{"compound": "α′H-dicalcium silicate", "method": "r2SCAN0", "calculated electronic band gap [eV]": 7.02}
{"compound": "gallium(I) tetrachloroaluminate", "space_group": "P2_1/c", "method": "DD-r2SCANH with spin-orbit coupling", "calculated electronic band gap [eV]": 7.20}
{"compound": "chromium tantalate", "space_group": "I4_1md", "method": "HSE", "calculated electronic band gap [eV]": 4.01, "experimental value": "CrTaO4 (alloy, P42/mnm): band gap = 2.82 eV (UV-vis diffuse reflectance)"}
{"compound": "AgGaTeSe", "space_group": "I2_12_12_1", "method": "HSE", "calculated electronic band gap [eV]": 1.33}